Simulation summary

cubic SrCaPtCu in F-43m
functional: LAK
formation energy: -0.5 eV/atom

hexagonal AlNiP in P-6m2
functional: RPA@r2SCAN
remark: doubtful: it includes the strain energy of another functional's geometry
formation energy: -0.3 eV/atom

trigonal MoCdInF6 in P312
functional: DFT-LDA
remark: doubtful: it relaxed to a cell whose proportions differ from the given one's by over 8%
magnetic moment: 0.3 Bohr magnetons per atom

rhombohedral ScGaN2 in R-3m, ε = +2% along [0001], all other strain components zero
functional: WC
calculated energy band gap: 1.3 eV

rock-salt MgS
functional: WC
remark: doubtful: it includes the strain energy of another functional's geometry
structural energy difference relative to the P42/mnm form: -172.3 meV/atom

orthorhombic HfZr2Pt3In3 in Amm2
functional: GGA-PBEsol
lowest optical-branch frequency at the BZ center (negative for an imaginary mode): 70.94 cm-1

tetragonal ZrTa in P4/nmm, using the ZrMo cell parameters
functional: GGA-PBEsol
N(E) within ~0.2 eV of EF: 1.257 states/eV per atom
mean Fermi velocity ⟨vF⟩: 4.374 10⁵ m/s
directionally averaged bare plasma frequency: 6.625 eV
free-carrier plasma energy in the ab plane: 7.137 eV
Drude plasma frequency for light polarized along c: 5.457 eV
direction-averaged resistivity scaling figure of merit (ρ0λ): 5.794 10⁻¹⁶ Ω m²

MnCo2Sn3 in Cmmm
functional: r²SCAN
first-shell Sn bond distance (max.): 3.190 Å

tetragonal KS8 in I-4m2
functional: SevenNet-0 (machine-learned potential)
remark: doubtful: it relaxed to a cell whose proportions differ from the given one's by over 8%
lowest optical-branch frequency at the BZ center (negative for an imaginary mode): -28.87 cm-1

rhombohedral IrAuCu2 in R3m
functional: r²SCAN
calculated density: 15.43 g/cm3
mean nearest-neighbor separation: 2.575 Å
a-axis lattice constant: 2.717 Å
c-axis lattice parameter: 26.06 Å
Ir-site bond length averaged over the 12 nearest neighbours: 2.740 Å

zinc-blende SiGe in F-43m, +1% biaxial strain in the (110) plane
functional: AM05
strain energy: 2.441 meV/atom
average in-plane normal stress (+ tensile, − compressive): 1.735 GPa

Ta2AgBr12 in P-1
functional: r2SCAN+D3(BJ)
remark: without LO-TO splitting
maximum zone-center phonon frequency (no LO-TO splitting): 257 cm-1

trigonal SnVS3Se in P3m1
functional: HSE06+D3(BJ)
calculated energy band gap: 0.0 eV

Ag4NiZn3 in P4/mmm
functional: GGA-PBEsol
remark: without LO-TO splitting
maximum zone-center phonon frequency (no LO-TO splitting): 206 cm-1

monoclinic Ca4PBiBr2 in P2/m
functional: GGA-PBEsol
directional harmonic mean hole mass ⟨1/mh*⟩⁻¹: 0.354 m_e
Voigt–Reuss–Hill shear modulus: 17.53 GPa
modulus of elasticity (Hill average): 44.37 GPa
VRH Poisson's ratio: 0.266
polycrystalline longitudinal sound velocity: 3.700 km s⁻¹

monoclinic IrMnTe4 in P2/m
functional: r2SCAN+rVV10
remark: without LO-TO splitting
maximum zone-center phonon frequency (no LO-TO splitting): 228 cm-1

monoclinic AgGaSe2O8 in C2/m
functional: MACE-MPA-0 (machine-learned potential)
V/N: 15 Å3/atom

BaMg2Au in Cmcm
functional: r²SCAN
lowest optical-branch frequency at the BZ center (negative for an imaginary mode): 49.67 cm-1

tetragonal BaGa4Si3 in P4/mmm, using the BaGa4Al3 cell parameters
functional: GGA-PBEsol
N(E) within ~0.2 eV of EF: 0.350 states/eV per atom

Ga2Al3N5 in I4/mmm
functional: GGA-PBEsol
lowest optical-branch frequency at the BZ center (negative for an imaginary mode): 144.5 cm-1
κl,avg (300 K): 23.09 W m⁻¹ K⁻¹
lattice contribution to the thermal conductivity normal to the c axis at 300 K: 25.31 W m⁻¹ K⁻¹
lattice thermal conductivity (κxx + κyy + κzz)/3 at 300 K with one isotope per element: 23.21 W m⁻¹ K⁻¹

monoclinic Ga4AlP2BiSb2 in Cm
functional: HSE12s
remark: doubtful
electron effective mass m*: 0.07 m_e

Mo2RuIr5Al4 in I4/mmm, -1.6% uniaxial strain along [100]
functional: BEEF-vdW
N(E) within ~0.4 eV of EF: 0.332 states/eV per atom

tetragonal VRhGa in I4mm
functional: HSE
V/N: 13 Å3/atom

3R-MoS2, uniaxial strain ∥ [1-100]: +2%
functional: r2SCAN+D3(BJ)
remark: without LO-TO splitting
maximum zone-center phonon frequency (no LO-TO splitting): 467 cm-1
experiment: unstrained MoS2 (P63/mmc): highest zone-centre phonon 470 cm⁻¹ (300 K, infrared reflectivity)

YPt5Al2 in I4/mmm
functional: GGA-PBEsol
N(E) within ~0.2 eV of EF: 0.213 states/eV per atom
Voigt–Reuss–Hill shear modulus: 77.74 GPa
modulus of elasticity (Hill average): 206.0 GPa
elastic stiffness constant C11: 280.6 GPa
elastic stiffness constant C12: 153.0 GPa
elastic stiffness constant C13: 158.5 GPa

rhombohedral Gd3YIr6Ga2 in R3m
functional: r²SCAN
calculated energy band gap: 0.0 eV

rhombohedral YGaO3 in R-3c
functional: MACE-MPA-0+D3(BJ) (machine-learned potential)
V/N: 11 Å3/atom

cubic CoRu7 in Fm-3m
functional: DFT-LDA
N(E) within ~0.2 eV of EF: 0.954 states/eV per atom

rhombohedral AuAlF6 in R-3, using the CuAlF6 cell parameters
functional: r2SCAN+D3(BJ)-ATM
remark: doubtful: a missing or small moment may come from starting with too little spin, or none
N(E) within ~0.2 eV of EF: 1.339 states/eV per atom

K2Mg3GeP4 in C222
functional: GGA-PBEsol
electron effective mass m*: 0.40 m_e

Sc3InGaN5 in Imm2
functional: r²SCAN
remark: doubtful
directional harmonic mean hole mass ⟨1/mh*⟩⁻¹: 0.468 m_e

ZrTi2O6 in Cm
functional: r²SCAN
a-axis lattice constant: 9.819 Å
b-axis length: 3.653 Å
c-axis lattice parameter: 6.625 Å
calculated density: 4.516 g/cm3
mean nearest-neighbor separation: 1.882 Å
β (conventional cell): 118.9 degrees
experiment: ZrTi2O6 (srilankite, Pbcn): density 4.77 g/cm³